Calculated properties

We ran r²SCAN+rVV10 on Ag1 Ba1 Sb1 (space group P4/nmm) and found that its calculated band gap is 0.0 eV.
We ran DFT (PBE) on Bi1 Cu2 La1 S4 (space group Pc) and found that its calculated band gap is 1.0 eV.
When B1 S3 Y1 (space group P21) is calculated with r²SCANh, the calculated band gap is 2.7 eV.
As measured, Li2CO3 (C2/c) has an optical gap of 7.5 eV (roughly, between 7.1 and 7.6 eV by the onset's assumed shape, at 295 K, by reflection electron energy loss spectroscopy). We ran DD-r²SCANH on zabuyelite (Li2CO3) (space group C2/c) and found that its calculated band gap is 10.4 eV.
When Sr3TeS2 (space group P-3m1) (start: r²SCAN) is calculated with GW (G0W0 from r²SCAN), the calculated band gap is 3.3 eV.
When CsPb2SnO6 (space group C2/m) is calculated with r2SCAN meta-GGA, the calculated band gap is 0.0 eV.
We ran HSE06 hybrid DFT on In1 Li1 (space group Fd-3m) and found that its calculated band gap is 0.0 eV.
When Cd3 Cs1 Lu1 S5 (space group R3m) is calculated with HSE06 hybrid DFT, the calculated band gap is 2.7 eV.